MACE-MPA-0 (machine-learned potential) predicts that La2Te2BrCl (Pmc21) (1 + 1 superlattice) has a formation energy of -1.98 eV per atom.
revPBE+D3(BJ) gives ordered Mg<sub>0.25</sub>Zn<sub>0.25</sub>Cd<sub>0.5</sub>O (Pm) (2 + 2 superlattice) (remark: doubtful: it includes the strain energy of another functional's geometry) a formation energy of -1.43 eV per atom.
r2SCAN+D3(BJ) gives a free-standing 2D crystal of TlGaSeTe (remark: doubtful: it includes the strain energy of another functional's geometry) a formation energy of -0.25 eV per atom.
In experiments on PtSi (Pnma), the formation enthalpy is -120 kJ/mol (298.15 K). MACE-MPA-0 (machine-learned potential) predicts that orthorhombic PtSi (Pnma) has a formation energy of -0.69 eV per atom.
PBE+D3(BJ) predicts that a free-standing 2D crystal of Ta<sub>2</sub>SiS<sub>2</sub> has a formation energy of -0.59 eV per atom.
PET-OMAD-S (machine-learned potential) predicts that Nb<sub>3</sub>Sb (Pm-3n) has a formation energy of -0.33 eV per atom.
PET-OMat-S (machine-learned potential) predicts that FeCoSb<sub>2</sub>PS (Pm) (2 + 2 superlattice) has a formation energy of -0.26 eV per atom.
PBE+D3(BJ) gives a sheet of InGaO2 a formation energy of -1.18 eV per atom.
LDA predicts that MoGeSi (I4mm) has a formation energy of -0.36 eV per atom.
SevenNet-0 (machine-learned potential) predicts that ScInAlN<sub>3</sub> (P3m1) has a formation energy of -0.86 eV per atom.
PBEsol gives Ta3Nb3C2N4 (Pmm2) (2 + 2 superlattice) a formation energy of -1.02 eV per atom.
PBEsol predicts that ordered Hf<sub>0.5</sub>Zr<sub>0.5</sub>STe (Pm) (remark: doubtful: it includes the strain energy of another functional's geometry) has a formation energy of -1.26 eV per atom.
r2SCAN predicts that TlPbI<sub>3</sub> (Cmcm) has a formation energy of -0.91 eV per atom.
SCAN predicts that Li<sub>2</sub>VSeS (Cmm2) (2 + 2 superlattice) (remark: doubtful: it includes the strain energy of another functional's geometry) has a formation energy of -1.04 eV per atom.
PBEsol predicts that ordered Zn<sub>0.25</sub>Cd<sub>0.25</sub>Hg<sub>0.5</sub>S (Pm) (1 + 1 superlattice) has a formation energy of -0.43 eV per atom.
PBE gives TiTaNbC<sub>3</sub> (P3m1) (remark: doubtful: it includes the strain energy of another functional's geometry) a formation energy of -0.77 eV per atom.
Experimentally, GeSe2 (phase not stated) has a formation enthalpy of -90 kJ/mol (298 K). PBE+D3 gives GeSe<sub>2</sub> (P-3m1) (remark: doubtful: it includes the strain energy of another functional's geometry) a formation energy of -0.14 eV per atom.
PBEsol predicts that ZrTi2PdSi4 (Pm) has a formation energy of -0.68 eV per atom.
PBE predicts that ordered KTa<sub>0.5</sub>Nb<sub>0.5</sub>O<sub>3</sub> (R3m) has a formation energy of -2.62 eV per atom.
PBE+D3 predicts that In<sub>3</sub>NAs<sub>2</sub> (Imm2) has a formation energy of -0.07 eV per atom.
LDA predicts that PdPtAu2 (P-6m2) (2 + 2 superlattice) has a formation energy of 0.01 eV per atom.
LDA predicts that K2PtSeS (Pmmn) (2 + 2 superlattice) has a formation energy of -0.99 eV per atom.
PBE gives TaNbS2F4 (P4/mmm) (2 + 2 superlattice) (remark: doubtful: it includes the strain energy of another functional's geometry) a formation energy of -2.04 eV per atom.
SevenNet-0 (machine-learned potential) predicts that FeCuNi<sub>2</sub> (P2/m) has a formation energy of 0.04 eV per atom.